We ran PET-MAD-S 1.6+D3(BJ) (machine-learned potential) on rock-salt BaO in Fm$\bar{3}$m and found that its cell volume per atom is 21.0 A^3/atom. When AsNbO$_4$ in Cmcm is calculated with GGA-PBE, the cell volume per atom is 13.8 A^3/atom. We ran SevenNet-l3i5 (machine-learned potential) on ordered Ge$_{0.5}$Si$_{0.5}$O$_2$ in Pmn2$_1$ and found that its cell volume per atom is 8.8 A^3/atom. We ran PET-MAD-S 1.6 (machine-learned potential) on CuNbP$_2$ in R$\bar{3}$m (remark: doubtful: it relaxed to a cell whose proportions differ from the given one's by over 8%) and found that its cell volume per atom is 15.5 A^3/atom. When MoRuSe$_2$Te$_2$ in P2/m (pressure: 2 GPa) is calculated with DFT-LDA, the cell volume per atom is 20.9 A^3/atom. When Fe3Ni4 in C2/m (-3% biaxial strain in the (100) plane) is calculated with EAM (force field), the cell volume per atom is 10.4 A^3/atom. We ran GGA-PBEsol on ordered InP$_{0.5}$As$_{0.5}$ in P3m1 and found that its cell volume per atom is 26.8 A^3/atom. We ran GGA-PBE on Nb$_3$CN$_2$ in C2/m and found that its cell volume per atom is 11.1 A^3/atom. When InGaO3 in R3c (+3% biaxial strain in the (11-20) plane) is calculated with PET-MAD-S 1.6+D3(BJ) (machine-learned potential), the cell volume per atom is 11.3 A^3/atom. When unstrained InGaO3 (P63/mmc) is measured, the volume is 11.42 Å³/atom (diffraction). When NiCoPt2 in Cmmm (+2% biaxial strain in the (010) plane) is calculated with EAM (force field), the cell volume per atom is 12.8 A^3/atom. When CrTiCN in R3m is calculated with PET-OMat-S (machine-learned potential), the cell volume per atom is 9.4 A^3/atom. When InGaPSb in R3m (-0.75% biaxial strain in the (0001) plane) is calculated with MACE-MPA-0 (machine-learned potential), the cell volume per atom is 27.7 A^3/atom. We ran TPSS on ordered Ge$_{0.75}$Si$_{0.25}$ in R3m and found that its cell volume per atom is 22.8 A^3/atom. When IrPt$_7$Si$_8$ in Pm is calculated with PET-OMat-S (machine-learned potential), the cell volume per atom is 15.2 A^3/atom. We ran PET-MAD-S 1.6 (machine-learned potential) on WPb$_2$ in P6$_2$22 and found that its cell volume per atom is 22.2 A^3/atom. When CoCu in P6$_3$/mmc (biaxial ε$_∥$ = +1.5%, (0001) plane) is calculated with MACE-MPA-0 (machine-learned potential), the cell volume per atom is 11.7 A^3/atom. When GaAl$_4$As$_3$Sb$_2$ in R3m is calculated with GGA-PBEsol, the cell volume per atom is 25.4 A^3/atom. When Ti2Nb3N5 in C2/m (+1% uniaxial strain along [100]) is calculated with GGA-PBEsol, the cell volume per atom is 10.1 A^3/atom. We ran PBE+D3(BJ) on AlBN2 in P-3m1 (at 1.5 GPa) and found that its cell volume per atom is 11.6 A^3/atom. When Ti$_2$Nb$_3$Mo$_3$ in Pmm2 (biaxial ε$_∥$ = -1.2%, (010) plane) is calculated with GGA-PBE, the cell volume per atom is 16.6 A^3/atom. When Pd2Ni2GeSi3 in Pm is calculated with PET-OMat-S (machine-learned potential), the cell volume per atom is 14.0 A^3/atom. We ran GGA-PBE on IrAl in P6$_3$/mmc and found that its cell volume per atom is 16.0 A^3/atom. We ran GFN1-xTB (tight binding) on Ir (pressure: 20 GPa) and found that its cell volume per atom is 14.1 A^3/atom. Experiment gives Ir (Fm-3m) at ambient pressure a volume of 14.15 Å³/atom (diffraction). When Pd2Si in P-62m (at 5 GPa) is calculated with PET-OMat-S (machine-learned potential), the cell volume per atom is 14.0 A^3/atom. When Pd2Si (P-62m) at ambient pressure is measured, the volume is 13.94 Å³/atom (diffraction). We ran PBE+D3(BJ) on Ca$_3$AsSb in Pm$\bar{3}$m and found that its cell volume per atom is 31.7 A^3/atom. When ZrTi7N8 in C2/m (-1% biaxial strain in the (001) plane) is calculated with GGA-PBEsol, the cell volume per atom is 9.5 A^3/atom. We ran DFT-LDA on InBNSb in Cm (pressure: 1.5 GPa) and found that its cell volume per atom is 16.9 A^3/atom. We ran DFT-LDA on ordered Zn$_{0.5}$Hg$_{0.5}$Se in P$\bar{4}$m2 and found that its cell volume per atom is 24.7 A^3/atom. When BN in P$\bar{6}$m2 is calculated with DFT-LDA, the cell volume per atom is 5.7 A^3/atom. Measurements on BN (F-43m) find a volume of 5.91 Å³/atom (diffraction). We ran PET-OMAD-S (machine-learned potential) on ordered W$_2$Si$_{0.5}$Ge$_{2.5}$ in Imm2 and found that its cell volume per atom is 19.9 A^3/atom. When ordered GeSe$_{0.8}$Te$_{0.2}$ in C2/m is calculated with LAK, the cell volume per atom is 25.8 A^3/atom. We ran PBE+D3 on LiC in Immm (biaxial ε$_∥$ = +1.2%, (001) plane) and found that its cell volume per atom is 11.7 A^3/atom. In experiments on unstrained LiC (Immm), the volume is 11.99 Å³/atom (diffraction).